DFT results

crystal & symmetry & case & method & result & experiment \\
\hline
CaCu$_2$Si$_2$ & I4/mmm, tetragonal & at a pressure of 6 GPa & LDA & lattice parameter along the a axis 3.900 angstrom; lattice constant c 9.602 angstrom; crystal density 5.079 g/cm³; average nearest-neighbor distance ⟨d$_{NN}$⟩ 2.445 angstrom; d$_{min}$(Ca–first shell) 2.989 angstrom; maximum distance from Ca to its first-shell neighbors 3.093 angstrom & CaCu2Si2 (ThCr2Si2 type, I4/mmm) at ambient pressure: a = 4.04, c = 10 Å \\
Sc8AlBN10 & R-3m & - & HSE06 & theoretical band gap 0.9 eV & - \\
VRuO$_4$ & Cmmm, orthorhombic & [001] axis strained uniaxially by +1.2% & vdW-DF-cx & DOS at the Fermi level 0.647 states/eV per atom; E$_{strained}$ − E$_{unstrained}$ 1.279 meV/atom; stress along the uniaxial loading direction (positive for tension) 2.735 GPa & - \\
Zn2Te3O8 & C2/c & - & PBEsol & volume 15 Å3/atom & volume = 14.82 Å³/atom (diffraction) \\